First-principles data

Compound & Space group & System & observed & Functional & Remark & Result \\
\hline
GeCrTe3 & - & neutral Te vacancy in a sheet, 30-atom cell & - & r2SCAN & doubtful & electron affinity 5.23 eV \\
TaGe2 & P6222 & (0001) surface, 9.0 Å film & - & BLYP & - & work function 3.99 eV \\
Al2InGaO6 & R3 & - & - & MS2 & doubtful & hole mass (harmonic mean over directions) 1.641 m_e \\
TaSi2 & I4/mmm & (110) surface, 9.3 Å film & - & PBE & - & surface energy 2.15 J/m2 \\
hexagonal BeTiB(11-20) & P-6m2 & 6.6 Å film & - & LDA & - & work function 4.39 eV \\
L12 TiNi$_3$(111) & - & 4.1 Å film & - & r2SCAN & - & surface energy 2.35 J/m2 \\
CsRbSnCl6 & F-43m & - & - & r2SCAN & - & transverse speed of sound in a polycrystal 1.461 km/s; elastic Debye temperature 154.5 K \\
face-centered cubic Ag & - & substitutional Fe dopant, 1 in 27 & - & PBEsol & doubtful & density of states within about 0.4 eV of the Fermi level 0.378 states/eV per atom \\
alpha-quartz GeO$_2$ & - & - & volume 13.54 Å³/atom (298 K, diffraction) & SevenNet-0 (machine-learned potential) & - & volume 14.3 Å³/atom \\
monoclinic Ga$_2$Se$_3$(010) & - & 11.7 Å film & - & PBE & - & electron affinity 4.05 eV \\
rhombohedral ScIn$_2$AlO$_6$ & R3 & neutral In-on-Al antisite, 40-atom cell & - & PBEsol & - & mean outward shift of the defect site's first shell of neighbours 0.171 Å; largest shift of a host atom 0.205 Å \\
Cs$_2$AgBiCl$_6$ double perovskite & - & - & optical gap 2.61 eV (UV-vis absorption) & HSEsol & - & calculated widest gap near the Fermi level 2.756 eV; calculated gap between filled and empty levels 2.756 eV \\
KRb2Au3Sb2 & R-3m & neutral Rb vacancy, 32-atom cell, from the pure elements & - & PBEsol & doubtful & defect formation energy 1.59 eV \\
trigonal Ge$_2$Si & P3m1 & Si-site Ga (site 3 of 4), 1 in 12 & - & r2SCAN & doubtful: it includes the strain energy of another functional's geometry & substitution energy 0.05 eV \\
C40 NbSi$_2$(0001) & - & 11.0 Å film & NbSi2 (P6222): work function 4.19 eV (298 K) & r2SCAN & - & work function 4.06 eV \\
orthorhombic YAuGe & Cmc2$_1$ & Y-site Hf, 1 in 8 & - & r2SCAN+SOC & - & density of states within about 0.4 eV of the Fermi level 0.256 states/eV per atom \\